How well do first-principles methods describe Li2Sn(OH)6·2H2O (P21/c)?

### Volume
| source | value | notes |
|---|---|---|
| DFT-r2SCAN | 8.21 Å³/atom | calculated |
| r2SCAN+rVV10 | 7.78 Å³/atom | calculated |
| expt. | 8.04 Å³/atom | 100 K, diffraction |